| compound | space group | case | lab value | theory | remark | result |
|---|---|---|---|---|---|---|
| MnMgSi | P4/nmm, tetragonal | (100) slab, thickness t = 5.7 Å | - | MACE-MPA-0 (machine-learned potential) | - | surface energy σ 1.28 J/m² |
| Fe₂MoV₅ | I4/mmm, tetragonal | - | - | HISS | - | average DOS within approximately ±0.4 eV of the Fermi level 0.385 states/eV per atom |
| Si₈C₇Ge | Pmm2, orthorhombic | B atom occupying a C lattice site (site 2 of 5), substituted fraction x = 1/14 | - | PBEsol | - | energy of substitution 0.34 eV |
| Ni₈Ti | I4/mmm, tetragonal | (100) slab, thickness t = 14.9 Å | - | r2SCAN | - | E_vac − EF 4.56 eV |
| Al₂CuRu₃ | P3̄m1, trigonal | (101̄0) slab, thickness t = 10.9 Å | - | BEEF-vdW | - | theoretical E_gap 0.00 eV |
| ordered Cd₀.₈Zn₀.₂Te | Cm, monoclinic | (010) slab, thickness t = 9.0 Å | bulk Cd0.8Zn0.2Te (alloy, F-43m): band gap = 1.57 eV (300 K, optical transmission cut-on) | HSE06 | - | theoretical E_gap 2.26 eV |
| Si2CGe | Fmm2 | (110) surface, 13.0 Å film | - | BEEF-vdW | - | ionization potential 4.94 eV |
| K₂Rb₂OBr₂ | I4/mmm, tetragonal | (001) slab, thickness t = 8.6 Å | - | PBEsol | - | surface energy σ 0.07 J/m² |
| Cu₂LaP₂ | P4/nmm, tetragonal | - | - | PBEsol | - | bulk modulus K 119 GPa |
| Ga₃RhIr₂Fe₃Ti₂Hf | Cm, monoclinic | - | - | MACE-MPA-0 (machine-learned potential) | - | bulk modulus K 187 GPa |
| BiZnFr | - | (112̄0) slab, ~9 Å thick | - | HSE06 | doubtful: this k-mesh is coarse for a metal | ionization potential 3.72 eV |
| NiMnCa₃O₆ | R3̄c, rhombohedral | neutral antisite Mn on the Ni sublattice, supercell of 44 atoms | - | GW (G0W0@r²SCAN) | not the ground state | theoretical largest gap near EF 3.402 eV; theoretical gap between the highest occupied and lowest unoccupied levels 3.402 eV |
| Ga₄PdIr₂Ba | R3̄m, rhombohedral | neutral Ga monovacancy (13-fold site), vs. pure elements, 32 atoms/cell | - | LDA | doubtful: it includes the strain energy of another functional's geometry | E_form 2.59 eV |
| CoSnMgF₆ | P312, trigonal | - | - | PBEsol | - | stiffness matrix element C33 82.77 GPa; stiffness matrix element C44 33.76 GPa; highest spin moment of any atom 2.610 Bohr magnetons; ν_VRH 0.351; vL (polycrystal) 5.065 km s⁻¹; transverse wave speed cT in a polycrystalline solid 2.429 km s⁻¹ |
| GaMg₃ | - | (111) slab, around 12 angstroms thick, outermost gallium swapped out for aluminum | - | r2SCAN | - | E_vac − EF 3.80 eV |
| BiMnSe₂I | C2/m, monoclinic | Si atom occupying a Bi lattice site, 25% Si doping | - | PBEsol+DMFT | not the ground state | largest paramagnetic-state d-shell local moment at long times 4.842 Bohr magnetons; largest equal-time local magnetic moment of any d shell 4.858 Bohr magnetons |